PET-OMAD-S (machine-learned potential) gives Cd3Zn3S5Se in Cm (+1% biaxial strain in the (001) plane) a cell volume per atom of 22.6 A^3/atom.
PBE+D3(BJ) predicts that WMoS4 in Pmma (at 2 GPa) has a cell length a of 11.84 Å, a lattice parameter b of 3.135 Å, a unit cell dimension c of 5.431 Å, a mass per unit volume of 6.721 g cm⁻³, an average distance from each atom to its closest neighbor of 2.396 Å and a shortest center-to-vertex distance in the S coordination polyhedron of 2.394 Å.
PET-MAD-S 1.6 (machine-learned potential) predicts that intermetallic RuPtCu2Al8 in C222 (-0.75% biaxial strain in the (001) plane) has a cell volume per atom of 15.1 A^3/atom.
r2SCAN+rVV10 predicts that intermetallic FePtNi2 in Pmma (remark: doubtful: it includes the strain energy of another functional's geometry) has an E_form of -0.21 eV/atom.
GGA-PBEsol gives Ba2TiSnO6 in P4/mmm (+0.75% uniaxial strain along [100]) a cell volume per atom of 13.4 A^3/atom.
r2SCAN+D3(BJ) predicts that zinc blende AlP (at 1.5 GPa) has a computed minimum direct band gap of 4.097 eV. Measurements on AlP (zincblende, F-43m) at ambient pressure find a smallest direct gap of 3.62 eV (298 K).
MS2 gives Li13Sn5 in P-3m1 (+1.6% uniaxial strain along [1-100]) a density of states N(E) averaged over approximately EF ± 0.4 eV of 0.186 states/eV per atom.
GGA-PBE predicts that hexagonal InGaO3 (+1% biaxial strain in the (0001) plane) has a CBM effective mass of 0.19 m_0.
GGA-PBEsol gives intermetallic NbCo2Ni in Pmm2 a magnetic moment of 0.57 Bohr magnetons per atom.
HSE06@PBE predicts that GeSi2O6 in C2 (+0.5% biaxial strain in the (001) plane) has a computed band gap of 6.47 eV.
EAM (force field) predicts that intermetallic ZrMoCo6 in Pmm2 has a cell volume per atom of 12.6 A^3/atom.
LDA predicts that ordered TaAs0.5P0.5 in Imm2 (-2.25% biaxial strain in the (001) plane) has a computed band gap of 0.00 eV.
SCAN predicts that Ag5InSnSb in Pmm2 (-1.5% biaxial strain in the (001) plane) has a density of states N(E) averaged over approximately EF ± 0.2 eV of 0.297 states/eV per atom.
GGA-PBE predicts that ordered Hf0.5Zr0.5O2 in P4/mmm (at 8 GPa) has a computed band gap of 3.43 eV.
LDA gives the zirconium platinum silicide ZrPtSi in F-43m (-0.5% biaxial strain in the (001) plane) a lowest zone-center optical phonon frequency (negative if imaginary) of 219.3 1/cm.
GGA-PBEsol gives fcc Cu (+1.6% uniaxial strain along [110]) a cell volume per atom of 11.4 A^3/atom. When unstrained Cu (Fm-3m) is measured, the volume is 11.79 Å³/atom (293 K, diffraction).